DFT results

When BaLuO2I in #63 (on the lattice of BaBiO2I) is calculated with SevenNet-0 (machine-learned potential), the minimum optical phonon frequency ω_min at the Γ point (imaginary modes negative) is 17.80 cm^-1.

When Rb3SbSe4 in #121 is calculated with PET-OMat-S (machine-learned potential), the formation enthalpy is -0.77 eV atom⁻¹.

When MgNiCo4O8 in #216 is calculated with BLYP, the theoretical Eg is 0.00 eV.

When MnCoB2 in #31 is calculated with PBEsol, the density of states within about 0.2 eV of the Fermi energy is 0.518 states/eV per atom, the spin polarisation in the vicinity of the Fermi level is -46.07 % and the highest spin magnetic moment among all atomic sites is 1.653 μB.

We ran GFN1-xTB (tight binding) on NbMoSSe3 in P3m1 (+1% biaxial strain in the (0001) plane) (remark: doubtful: it relaxed to a cell whose proportions differ from the given one's by over 8%) and found that its density of states within about 0.2 eV of the Fermi energy is 0.796 states/eV per atom, its strain energy is 1.699 meV/atom and its avg. in-plane stress (+ = tension) is 1.331 GPa.

We ran r2SCAN+D3(BJ) on LiMgCl2 in #123 (at 10 GPa) and found that its density of states within about 0.2 eV of the Fermi energy is 0.423 states/eV per atom, its mean Fermi speed is 4.190 10⁵ m/s, its second-order elastic constant C11 is 159.5 GPa, its second-order elastic constant C12 is 52.91 GPa, its second-order elastic constant C13 is 9.01 GPa and its second-order elastic constant C33 is 141.6 GPa.

We ran MACE-MPA-0 (machine-learned potential) on B1 carborundum and found that its average volume per atom is 8.5 Å³ per atom. As measured, SiC (R3m) has a volume of 10.33 Å³/atom (diffraction).

We ran RPBE on barium metaantimonate (BaSb2O6) in #162 and found that its conduction-band effective mass is 0.45 m_e.

We ran PBEsol on Cs2MnNiI6 in #164 and found that its highest spin magnetic moment among all atomic sites is 4.525 μB.

When NiSi in Pmmn (-1.2% uniaxial strain along [010]) is calculated with WC, the density of states within about 0.2 eV of the Fermi energy is 0.277 states/eV per atom and the mean Fermi speed is 5.823 10⁵ m/s.

When rock-salt GaN in Fm-3m is calculated with PBEsol, the Poisson's ratio (Voigt–Reuss–Hill average) is 0.229, the aggregate compressional wave velocity VP is 7.688 km/s, the transverse acoustic velocity vT in polycrystalline form is 4.560 km/s and the θD^el is 712.1 K. Measurements on GaN (P63mc) find a Poisson's ratio of 0.23 (biaxial strain, survey of literature data, x-ray lattice strain), a longitudinal speed of sound of 7.8 km/s (from the single-crystal elastic constants), a transverse speed of sound of 4.44 km/s (from the single-crystal elastic constants) and a Debye temperature of 600 K (298 K).

We ran PBEsol on cubic potassium manganese trifluoride (+1% biaxial strain in the (001) plane) and found that its calculated density is 3.384 g/cm^3, its nearest-neighbor distance averaged over all atoms is 2.268 Å, its minimum first-shell coordination distance d_min of K is 2.962 Å, its first-shell K bond distance (max.) is 2.987 Å and its out-of-plane strain normal to (001) is -0.685 %. In experiments on unstrained KMnF3 (perovskite, Pm-3m), the density is 3.38 g/cm³ (X-ray density).

We ran PBEsol on iron(II) chloride (FeCl2) in #166 (+0.75% biaxial strain in the (0001) plane) and found that its density of states within about 0.2 eV of the Fermi energy is 0.786 states/eV per atom, its mean Fermi speed is 1.543 10⁵ m/s, its spin polarisation in the vicinity of the Fermi level is -100 % and its highest spin magnetic moment among all atomic sites is 3.425 μB. Experimentally, unstrained FeCl2 (hexagonal, R-3m) has an ordered moment of 4.4 μB (for Fe, neutron diffraction).

We ran PBE on Cd2SSe in #156 (remark: doubtful) and found that its low-frequency dielectric constant is 11.1.

When HfNbSi2O8 in #3 (-3.6% uniaxial strain along [100], other dimensions held) is calculated with PBE, the nearest-neighbor distance averaged over all atoms is 1.824 Å, the minimum first-shell coordination distance d_min of Hf is 2.040 Å and the first-shell Hf bond distance (max.) is 2.091 Å.

We ran SevenNet-0 (machine-learned potential) on WMoO6 in #4 (-2% biaxial strain in the (001) plane) and found that its strain energy is 3.994 meV/atom and its avg. in-plane stress (+ = tension) is -2.326 GPa.